Computed values

At the r2SCAN level, As2Sb2S3Se3 in R3m (at 1 GPa) shows a hole mass (harmonic mean over directions) of 0.412 m_e.
At the r2SCAN level, ordered AgMg₀.₅Hg₀.₅AsS₃ in P1 (remark: doubtful) shows a hole mass (harmonic mean over directions) of 1.140 m_e.
At the PBEsol level, ScBN2 in P3m1 shows a hole mass (harmonic mean over directions) of 0.974 m_e.
According to PBEsol, SrNb₂O₆ (strontium metaniobate) in P4/mmm (+2.25% (001) biaxial strain, out-of-plane dimension fixed) (remark: doubtful) has a hole mass (harmonic mean over directions) of 1.481 m_e.
According to WC, Y2ScInN4 in I4/mmm has a hole mass (harmonic mean over directions) of 0.248 m_e.
According to LDA, ordered Zr₀.₅Ti₀.₅O₂ in P4̄m2 (remark: doubtful) has a hole mass (harmonic mean over directions) of 1.505 m_e.
According to LDA, ordered LaI₁.₅Br₁.₅ in P6̄ (-3% biaxial strain parallel to (112̄0)) has a hole mass (harmonic mean over directions) of 0.626 m_e.
At the PBE level, ramsdellite MnO2 in Pnma (+3% biaxial strain in the (001) plane) shows a hole mass (harmonic mean over directions) of 2.025 m_e, a largest spin moment on one atom of 2.646 μB, an energy relative to the unstrained cell of 17.43 meV/atom and a mean in-plane stress, positive in tension of 9.287 GPa. When unstrained MnO2 (rutile, P42/mnm) is measured, the ordered moment is 2.34 μB (for Mn, neutron scattering).
According to RPBE, Li₂ZrF₆ (lithium hexafluorozirconate) in P3̄1m (+1% biaxial strain parallel to (0001)) (remark: doubtful) has a hole mass (harmonic mean over directions) of 2.239 m_e.
At the r2SCAN level, SnSiO4 in P-6m2 (remark: doubtful) shows a hole mass (harmonic mean over directions) of 5.118 m_e.